Formula & Space group & Case & Theory & Result & expt. \\
\hline
CsHgBr₃ & No. 221 & - & PET-OMAD-S (machine-learned potential) & formation energy -1.1 eV per atom & - \\
TlBiS2 & R3m & - & DFT-PBEsol & volume 26 Å³ per atom & TlBiS2 (R-3m): volume 26.59 Å³/atom (295 K, diffraction) \\
Na₂FeBr₄ & No. 65 & parallel spin configuration & HSEsol & magnetic moment 0.6 μB per atom & - \\
SrCu₃InSe₄ & No. 40 & - & DFT-r2SCAN & density 5.668 g/cm³; mean distance to the nearest neighbour 2.524 Å; lattice constant a 10.97 Å; lattice constant b 10.97 Å; lattice constant c 6.906 Å; mean distance from the Se site to its first shell of neighbours 2.519 Å & - \\
Ge3Si & P21/m & +2% biaxial strain in the (001) plane & DFT-r2SCAN & lattice constant a 6.656 Å; lattice constant b 4.031 Å; lattice constant c 6.785 Å; density 4.487 g/cm³; mean distance to the nearest neighbour 2.430 Å; shortest distance from Si to its first shell of neighbours 2.413 Å & - \\
AgZnGaS₃ & No. 8 & (001)-plane biaxial strain: +1% & DFT-PBEsol & theoretical band gap 0.7 eV & - \\
Ni3N2 & R-3c & on the lattice of Cr3N2 & MS-PBEl & density of states within about 0.2 eV of the Fermi level 0.970 states/eV per atom & - \\
Pt₂Rh₃Al₅ & No. 123 & - & DFT-r2SCAN & formation energy -1.1 eV per atom & - \\